{"formula": "Na₃Li₂ReO₆", "sg": "C2/m", "xc": "DFT-r2SCAN", "average volume per atom [Å^3/atom]": 10}
{"formula": "ordered NbW₀.₂₅Mo₀.₇₅", "sg": "P4/mmm", "xc": "DFT-r2SCAN", "average volume per atom [Å^3/atom]": 17}
{"formula": "Na₃ReCl₇", "sg": "Cm", "xc": "r2SCAN+rVV10", "average volume per atom [Å^3/atom]": 27}
{"formula": "Th3Ga2", "sg": "P4/mbm", "experiment": "volume = 27.03 Å³/atom (diffraction)", "xc": "DFT-r2SCAN", "average volume per atom [Å^3/atom]": 27}
{"formula": "Tl₂CaCuCl₆", "sg": "P4/mmm", "xc": "r2SCAN+rVV10", "average volume per atom [Å^3/atom]": 26}
{"formula": "Ra₂AlCmO₅", "sg": "P2₁/m", "xc": "DFT-r2SCAN", "average volume per atom [Å^3/atom]": 17}
{"formula": "Y₂AgSi₂", "sg": "C2/m", "xc": "DFT-r2SCAN", "average volume per atom [Å^3/atom]": 21}
{"formula": "ThFe₂Si₂", "sg": "I4/mmm", "xc": "DFT-r2SCAN", "average volume per atom [Å^3/atom]": 16}
{"formula": "La₂V₃Ge₄", "sg": "P2₁/c", "xc": "DFT-r2SCAN", "average volume per atom [Å^3/atom]": 20}
{"formula": "Ca2RhAu", "sg": "P4/mmm", "xc": "DFT-r2SCAN", "average volume per atom [Å^3/atom]": 21}
{"formula": "Na₄Si₂Se₅", "sg": "P-1", "xc": "DFT-r2SCAN", "average volume per atom [Å^3/atom]": 24}
{"formula": "Sc₃CAs", "sg": "Cmcm", "xc": "DFT-r2SCAN", "average volume per atom [Å^3/atom]": 17}
{"formula": "Pd₄Pt₂Sn", "sg": "C2/m", "xc": "DFT-r2SCAN", "average volume per atom [Å^3/atom]": 16}
{"formula": "TiIr₂Pt", "sg": "P4/mmm", "xc": "DFT-r2SCAN", "average volume per atom [Å^3/atom]": 14}
{"formula": "Mg₃Ga₄Ge₂", "sg": "P-62m", "xc": "DFT-r2SCAN", "average volume per atom [Å^3/atom]": 19}
{"formula": "Ir₅AuZn₆", "sg": "Immm", "xc": "DFT-r2SCAN", "average volume per atom [Å^3/atom]": 14}
{"formula": "Sc4Mg3Ga", "sg": "P4/mmm", "xc": "DFT-r2SCAN", "average volume per atom [Å^3/atom]": 22}
{"formula": "RbLi₂PuCl₆", "sg": "R-3", "xc": "r2SCAN+rVV10", "average volume per atom [Å^3/atom]": 29}
{"formula": "C₂H₆N₆", "sg": "P2₁/c", "experiment": "volume = 8.79 Å³/atom (93 K, diffraction)", "xc": "r2SCAN+rVV10", "average volume per atom [Å^3/atom]": 8}
{"formula": "Cs2Ce2PaSe6", "sg": "C2/m", "xc": "r2SCAN+rVV10", "average volume per atom [Å^3/atom]": 37}
{"formula": "Ag₂ZnZr₂F₁₄", "sg": "C2/m", "xc": "DFT-r2SCAN", "average volume per atom [Å^3/atom]": 14}
{"formula": "EuAl₄", "sg": "I4/mmm", "xc": "DFT-r2SCAN", "average volume per atom [Å^3/atom]": 21}
{"formula": "Ag3InCl2F6", "sg": "C2/m", "xc": "DFT-r2SCAN", "average volume per atom [Å^3/atom]": 17}
{"formula": "K₃LaSm₂S₆", "sg": "C2/m", "xc": "r2SCAN+rVV10", "average volume per atom [Å^3/atom]": 27}